{"formula": "Tl2CS3", "sg": "C2/c", "xc": "r²SCAN+rVV10", "volume [Å³ per atom]": 23.7}
{"formula": "La2GaOBrF", "sg": "Cmcm", "xc": "r²SCAN+rVV10", "volume [Å³ per atom]": 20.8}
{"formula": "PbIr", "sg": "P63/mmc", "experimental value": "volume 19.21 Å³/atom (diffraction)", "xc": "r2SCAN", "volume [Å³ per atom]": 21.0}
{"formula": "SbTe5", "sg": "C2", "xc": "r²SCAN+D4", "volume [Å³ per atom]": 35.1}
{"formula": "InPtSc2", "sg": "P4/mmm", "xc": "r2SCAN", "volume [Å³ per atom]": 20.2}
{"formula": "In31IrSb32", "sg": "Cm", "xc": "r²SCAN+rVV10", "volume [Å³ per atom]": 34.4}
{"formula": "TiTlSbO6", "sg": "P312", "xc": "r2SCAN", "volume [Å³ per atom]": 12.3}
{"formula": "Ag7Te4", "sg": "P4332", "experimental value": "Ag7Te4 (P6/mmm): volume 24.29 Å³/atom (diffraction)", "xc": "r²SCAN+rVV10", "volume [Å³ per atom]": 24.2}